| crystal | symmetry | system | observed | method | atomic volume [Å³/atom] |
|---|---|---|---|---|---|
| MoReTe4 | P-6m2 | under 2 GPa pressure | - | rev-vdW-DF2 | 24.4 |
| lanthanum silver oxysulfide | P3m1 | - | LaAgOS (P4/nmm): volume 18.53 Å³/atom (diffraction) | PET-OMAD-S (machine-learned potential) | 21.4 |
| CaCu2Si2 | I4/mmm | - | volume 16.32 Å³/atom (diffraction) | DFT (PBEsol) | 15.8 |
| Al3As2InP2 | R3m | under 1 GPa pressure | - | DFT (PBEsol) | 22.6 |
| TiSeTe | P-6m2 | -1.5% biaxial strain in the (0001) plane | - | rev-vdW-DF2 | 24.0 |
| Au5Sb | R32 | - | - | DFT (PBE) | 19.2 |
| MnFe2Pt2Ni7 | Pmmm | -1% uniaxial strain along [001] | - | DFT (PBE) | 12.1 |
| Fe5P3Sr | Cmcm | - | - | DFT (PBE) | 13.7 |
| ZrSi5N8 | I-4 | - | - | DFT (PBEsol) | 10.5 |
| Si4TiW | F222 | biaxially strained by -0.8% in the (001) plane | - | DFT (PBE) | 13.8 |
| Al3Co2Mn3 | P-6m2 | - | - | DFT (PBE) | 13.6 |
| HgPb3Se4 | Pm | - | - | PBE+D3(BJ) | 33.9 |
| BIr6ScTa | F-43m | - | - | DFT (PBE) | 14.4 |
| Ir3Pt | Pm-3m | - | - | r2SCAN meta-GGA | 14.5 |
| Ga4N3P | P-43m | - | - | PBE+D3(BJ) | 13.6 |
| α-MgCl2 | R-3m | - | volume 21.88 Å³/atom (diffraction) | PBE+D3(BJ) | 22.1 |
| Co4RuSi10 | R-3m | -3% [0001] uniaxial strain | - | DFT (PBE) | 13.2 |
| AlBN2 | P-6m2 | - | - | PBE+D3(BJ) | 11.1 |
| ordered Mg0.5Zn0.5O | P-6m2 | - | - | r2SCAN meta-GGA | 11.2 |
| Ge2SnTiO6 | Amm2 | - | - | SevenNet-l3i5 (machine-learned potential) | 13.5 |
| FSi2Y3 | P-4m2 | - | - | PET-MAD-S 1.6 (machine-learned potential) | 23.6 |
| lanthanum hexaboride | Pm-3m | biaxially strained by -1% in the (111) plane | unstrained LaB6 (Pm-3m): volume 10.26 Å³/atom (diffraction) | DFT (PBEsol) | 9.9 |
| LuO8ScTa2 | P2 | biaxially strained by +0.8% in the (001) plane | - | DFT (PBE) | 12.4 |
| AgCuInSn | Pm | - | - | PET-OMat-S (machine-learned potential) | 21.1 |
| Ge2IrMo | P2_1 | biaxially strained by -1.6% in the (001) plane | - | DFT (PBEsol) | 14.8 |
| GeSiSn | Cm | biaxially strained by +0.8% in the (100) plane | - | GFN1-xTB (tight binding) | 25.9 |
| Cs2AgCuO2 | C2/m | - | - | MACE-MPA-0 (machine-learned potential) | 28.9 |
| IrNiSi2 | Pmm2 | - | - | r2SCAN meta-GGA | 12.5 |
| SbW | P6_3/mmc | - | - | MACE-MPA-0 (machine-learned potential) | 21.5 |
| O5WZr | I4mm | under 10 GPa pressure | - | MACE-MPA-0 (machine-learned potential) | 18.2 |
| Si4TaTiZr2 | Pmm2 | - | - | MACE-MPA-0 (machine-learned potential) | 16.7 |
| Mg4HfSnO8 | P2/m | - | - | DFT (PBEsol) | 11.2 |